Compound & Symmetry & Case & Functional & Computed bandgap [eV] & measured \\
\hline
trigonal Te & P3121 & +1% uniaxial strain along [11-20] & PBE+D3 & 0.15 & unstrained Te (hexagonal, P3121): band gap 0.32 eV (electrical conductivity) \\
Ga4Al3P7 & R3m & +1% biaxial strain in the (0001) plane & GGA-PBE & 1.56 & - \\
PtNi3Al4 & P4/mmm & - & MS2 & 0.00 & - \\
Ti4Co5Pt & P4/mmm & +3% biaxial strain in the (001) plane & r2SCAN+rVV10 & 0.00 & - \\
baddeleyite-type NbNO & P2_1/c, #14 & under biaxial strain of +3% in the (001) plane & GGA-PBEsol & 1.52 & NbNO (P21/c): band gap 2.1 eV (film) \\
Li3Zn2SbO6 & C2/m, #12 & - & HSE06@PBE & 4.69 & - \\
NaSc2FeO6 & R-3, #148 & - & LDA & 0.77 & - \\
MgSnGe2N4 & Cm, #8 & pressurized to 10 GPa & mBJ & 1.70 & - \\
La-123 (Ba2LaCu3O7) & - & uniaxial [001] strain of -3% & optB88-vdW & 0.00 & - \\
Cs2Al2SO3 & R-3m & +1.5% biaxial strain in the (0001) plane & WC & 3.12 & - \\
Ba2YCu3O8 & P4/mmm & -2% biaxial strain in the (001) plane & WC & 0.00 & - \\
GaSb & - & sheet & HSE03 & 0.00 & - \\
cubic Ag2O & Pn-3m, #224 & - & B3LYP & 1.58 & band gap 1.4 eV (direct, approximate) \\
cubic perovskite LaAlO3 & - & under biaxial strain of +2% in the (001) plane & HSE06@PBE & 4.74 & unstrained LaAlO3 (R-3c): band gap 5.6 eV (single crystal, optical measurement) \\
Tl2PbSnI6 & P4/mmm, #123 & - & GGA-PBE & 0.78 & - \\
KNaTaNbO6 & Pmmm & - & GGA-PBEsol & 1.82 & - \\